Simulation summary

r²SCAN+SOC predicts that Mg$_{4}$LaAl$_{3}$ (space group #123) has an E$_{form}$ of -0.1 eV per atom. MACE-MPA-0 (machine-learned potential) predicts that YScAl$_{2}$N$_{4}$ (space group #119) has an E$_{form}$ of -1.3 eV per atom. DFT-r2SCAN predicts that Ta$_{3}$NbC$_{4}$ (space group #42) has an E$_{form}$ of -0.3 eV per atom. WC gives barium disilicide (space group #212) (remark: doubtful: it includes the strain energy of another functional's geometry) an E$_{form}$ of -0.4 eV per atom. Experiment gives BaSi2 (Pnma) a formation enthalpy of -140 kJ/mol (powder, Knudsen effusion vapour pressures). DFT (LDA) gives NaMnAs (space group #129) (remark: not the ground state; doubtful: it includes the strain energy of another functional's geometry) an E$_{form}$ of -0.3 eV per atom. DFT-PBEsol predicts that CoNi3SiGe (space group P-6m2) has an E$_{form}$ of -0.4 eV per atom. DFT-HSE06 predicts that MoSn$_{2}$S$_{3}$Se$_{3}$ (space group #146) (remark: doubtful: it includes the strain energy of another functional's geometry) has an E$_{form}$ of -0.4 eV per atom. OFR2 gives MnFe$_{4}$Co$_{4}$Ni (space group #99) (remark: doubtful: it includes the strain energy of another functional's geometry) an E$_{form}$ of 0.1 eV per atom. DFT-r2SCAN gives Mg$_{2}$Mn$_{2}$S$_{3}$Te (space group #160) an E$_{form}$ of -1.2 eV per atom. DFT-PBEsol gives Ge4SO7 (space group R3) an E$_{form}$ of -1.2 eV per atom. DFT-HSE06 predicts that Na4Cu2PSb (space group Amm2) has an E$_{form}$ of -0.4 eV per atom. DFT-PBEsol gives Ag$_{2}$Cu$_{5}$ (space group #139) (starting from the Immm structure) an E$_{form}$ of 0.1 eV per atom.